Compound; Symmetry; Case; Method; Remark; Result; observed
RhCu2In(1 0 0) surface; I-4m2, No. 119; film 5.8 angstroms in thickness; DFT (PBEsol); -; surface energy per unit area 1.62 J m⁻²; -
half-Heusler NbCoGe; -; -; DFT (PBEsol); -; "GH 105.7 GPa; VRH Young's modulus 269.2 GPa; second-order elastic constant C11 340.6 GPa; second-order elastic constant C12 127.5 GPa; second-order elastic constant C44 105.1 GPa; isotropic Poisson ratio (VRH) 0.274"; -
Mn2Bi3; -; (0001)-oriented film, roughly 9 Å in thickness, outermost Mn sites occupied by Ti; DFT (r2SCAN); doubtful; "DOS near EF (about ±0.2 eV) 0.544 states/eV per atom; spin polarization near the Fermi level -28.71 %; maximum local spin moment 3.523 μ_B"; -
Sc6Sb5Se; C2/m, No. 12; -; PET-OMAD-S (machine-learned potential); -; "GH 39.39 GPa; VRH Young's modulus 99.26 GPa; isotropic Poisson ratio (VRH) 0.260; longitudinal sound speed in the polycrystalline material 4.655 km/s; transverse elastic wave velocity in the polycrystal 2.652 km/s; elastic-constant Debye temperature TD 305.7 K"; -
Y3UBi4; Pm-3m, No. 221; -; PBEsol+SOC; -; magnetic moment 0.29 Bohr magnetons per atom; -
Ba3MgGe2(0 1 0) surface; Ibam, No. 72; film 15.3 angstroms in thickness; HSE12+SOC; doubtful: it includes the strain energy of another functional's geometry; surface energy per unit area 0.41 J m⁻²; -
Ba3SeO6; R-3; Cs substituting for Ba (6-fold site), 1 in 9; DFT (r2SCAN); doubtful; ΔE_sub 5.14 eV; -
BaZnInGa2; Imm2; (010) surface, 11.3 Å film; hybrid DFT (HSE06); -; calculated energy band gap 0.00 eV; -
epsilon-InSe; P-6m2; Ag substituting for In (site 1 of 2), 1 in 16; rVV10; doubtful; ΔE_sub 1.56 eV; -
LaYCo2; C2; Ir substituting for Co (site 1 of 2), 1 in 14; SCAN+rVV10; -; DOS near EF (about ±0.4 eV) 1.073 states/eV per atom; -
MgLa2FeO6; R-3, No. 148; neutral O self-interstitial, supercell of 40 atoms; DFT (PBEsol); -; "DOS near EF (about ±0.4 eV) 0.341 states/eV per atom; spin polarization near the Fermi level -99.83 %; net spin magnetization integrated over the cell 8 μ_B; maximum local spin moment 1.664 μ_B"; -
TlGaF6; R-3, No. 148; Hg incorporated on the Tl sublattice, 1 of 4 replaced; PBEsol+SOC; -; "net spin magnetization integrated over the cell 0.972 μ_B; maximum local spin moment 0.277 μ_B; max. abs. orbital moment on a single atom 0.130 μ_B"; -
Ba3UAgS6; R-3c; Ta substituting for U, 1 in 4; DFT (PBEsol); -; "a 12.02 Å; unit-cell edge length c 13.67 Å; average bond length at the dopant site (6 nearest neighbors) 2.460 Å; volume change per atom -1.419 %"; -
Ti2V2C3(0 0 1) surface; C2/m, No. 12; film 9.9 angstroms in thickness; DFT (PBEsol); doubtful: the cells may be in different spin or electronic states, so their differences needn't come from the stated change; DOS near EF (about ±0.2 eV) 0.509 states/eV per atom; -
ordered InSe0.75S0.25; Pm, No. 6; 2D sheet, 2 layers thick; HSE12; -; calculated energy band gap 2.20 eV; -
Ir2RhGa6; P-3m1, No. 164; neutral Ga on the Rh site, 36-atom supercell, referenced to the pure elements; r2SCAN+SOC; doubtful; E_form 1.44 eV; -
MgCd5ZnTe7; R3m, No. 160; neutral vacant Te site (site 7 of 7), supercell of 42 atoms; hybrid DFT (HSE06); -; "calculated largest energy gap near the Fermi level 1.603 eV; calculated HOMO-LUMO gap 1.603 eV"; -
RbLiPdF6; P312; (11-20) surface, 7.9 Å film; BEEF-vdW; -; ionization energy 7.61 eV; -
PtCu2; P-3m1; (11-20) surface, 5.3 Å film; hybrid DFT (HSE06); -; work function φ 4.63 eV; -
Ti3Co2Al3(10-10) surface; P-62m, No. 189; film 11.6 angstroms in thickness; WC; doubtful: it includes the strain energy of another functional's geometry; surface energy per unit area 2.65 J m⁻²; -
Cu3V2O8; P21/c; Fe substituting for Cu (site 2 of 2), 1 in 6; BLYP; "not the ground state; doubtful: the moment doesn't fit the electron count, so bands are partly filled on this k-mesh"; "net spin magnetization integrated over the cell 5.111 μ_B; maximum local spin moment 3.821 μ_B"; -
Ti3V2Mo; Cmmm; -; DFT (r2SCAN); "not the ground state; doubtful: the cell and its end members may not have kept one structure"; E_mix (ref. V5Mo and Ti5Mo, both Cmmm) 98.66 meV atom⁻¹; -
RuIr2Cu2Al4; C2, No. 5; Fe incorporated on the Ru sublattice, 1 of 4 replaced; hybrid DFT (HSE06); -; "DOS near EF (about ±0.4 eV) 0.406 states/eV per atom; spin polarization near the Fermi level -7.45 %; net spin magnetization integrated over the cell 5.145 μ_B; maximum local spin moment 3.118 μ_B"; -
Li3Cu2O4; C2/m; -; MACE-MPA-0 (machine-learned potential); -; volume 10.5 Å3/atom; volume = 9.74 Å³/atom (diffraction)
SrRh2SiGe(1 1 0) surface; P4/nmm, No. 129; film 8.5 angstroms in thickness; optB86b-vdW; -; work function φ 3.84 eV; -
CaTi2O4; Cmcm; Sb substituting for Ca, 1 in 6; DFT (PBEsol); -; DOS near EF (about ±0.4 eV) 0.428 states/eV per atom; -
CsPdBr3; C2/m; (010) surface, 21.4 Å film; rev-vdW-DF2; doubtful: it includes the strain energy of another functional's geometry; surface energy per unit area 0.13 J m⁻²; -
Mo8Ru(1 1 0) surface; I4/mmm, No. 139; film 6.6 angstroms in thickness; DFT (r2SCAN); -; "nearest-neighbor distance averaged over all atoms 2.644 Å; film thickness measured between the outermost atomic centers 4.318 Å; closest atom–atom distance 2.632 Å"; -
Zr4ZnGaC2; P-6m2, No. 187; Nb incorporated on the Zr sublattice (site 1 of 2), 1 of 16 replaced; PET-OMat-S (machine-learned potential); -; ΔE_sub 0.29 eV; -
Li2TaNbO6; Pmm2, No. 25; neutral vacant O site (next to 2 Li and 2 Nb), supercell of 40 atoms; PBEsol+DMFT; -; "maximum PM-phase persistent d-shell moment 0.286 μ_B; largest instantaneous d-shell magnetic moment 1.437 μ_B"; -
Pd5Ag; -; (010)-oriented film, roughly 12 Å in thickness, outermost Pd sites occupied by Pt; DFT (r2SCAN); -; DOS near EF (about ±0.2 eV) 1.379 states/eV per atom; -
ordered Hg0.5Zn0.5Se; Pmn2_1, No. 31; neutral Se self-interstitial, 32-atom supercell, referenced to the pure elements; optB88-vdW; doubtful: it includes the strain energy of another functional's geometry; E_form 1.75 eV; -